Calculated properties

trigonal MgGeN2 [P3m1, #156] by GW (G₀W₀@PBE) => calculated band gap 1.31 eV; vs lab value: MgGeN2 (Pna21): band gap 4.28 eV (film, optical transmittance)
BiSbTe3, 2D sheet by rSCAN => hole mass (harmonic mean over directions) 0.245 m_e
rhombohedral BiFeO3, at 5 GPa by PBE0 => calculated band gap 3.97 eV
monoclinic YSc4N5 [C2/m, #12] by r²SCAN => volume 12.1 Å³ per atom
trigonal In2GaP3 [P3m1, #156], on the lattice of In2GaAs3 by GGA-PBEsol => elastic constant C44 30.31 GPa, Poisson's ratio (Hill average) 0.179, longitudinal speed of sound in a polycrystal 4.542 km/s, transverse speed of sound in a polycrystal 2.841 km/s, elastic Debye temperature 313.1 K
AlGaMgO4 [R3m], at 6 GPa by GGA-PBEsol => lattice constant a 3.117 Å, lattice constant c 25.01 Å, density 4.380 g/cm³, mean distance to the nearest neighbour 1.908 Å, shortest distance from Al to its first shell of neighbours 2.008 Å, longest distance from Al to its first shell of neighbours 2.014 Å
hexagonal ZrMoS4 [P-6m2, #187], -2.4% biaxial strain in the (0001) plane by LDA => energy relative to the unstrained cell 17.43 meV/atom, mean in-plane stress, positive in tension -6.240 GPa
NiO, sheet by GGA-PBEsol => density of states within about 0.4 eV of the Fermi level 0.886 states/eV per atom, spin polarisation near the Fermi level -41.06 %, largest spin moment on one atom 0.851 μB
trigonal GaAlN2 [P3m1, #156], -1% uniaxial strain along [0001] by GW (G₀W₀@PBE) => calculated band gap 4.26 eV
rhombohedral Bi3AlO6 [R3, #146], -3% biaxial strain in the (0001) plane by PBE0@PBE => calculated smallest direct gap 4.427 eV
rhombohedral Sn2ZrTiO6 [R3m, #160] by PBE0 => calculated band gap 3.87 eV
rhombohedral Mn2PCl [R-3m, #166] by PET-OMat-S (machine-learned potential) (remark: doubtful: it relaxed to a cell whose proportions differ from the given one's by over 8%) => volume 16.9 Å³ per atom
L12 AuAg3 by GGA-PBE => Poisson's ratio (Hill average) 0.365, longitudinal speed of sound in a polycrystal 3.520 km/s, transverse speed of sound in a polycrystal 1.624 km/s, elastic Debye temperature 208.1 K
monoclinic Ga2PAs [Cm, #8], +3% uniaxial strain along [100] by GFN1-xTB (tight binding) => energy relative to the unstrained cell 5.675 meV/atom, uniaxial stress, positive in tension 2.605 GPa
tetragonal PtBi2 [I4/mmm, #139], -1% biaxial strain in the (001) plane by PBE+D3(BJ) => strain normal to the (001) plane 1.125 %
trigonal HgTiNSb [P3m1, #156], at 4 GPa by GGA-PBE => volume 22.0 Å³ per atom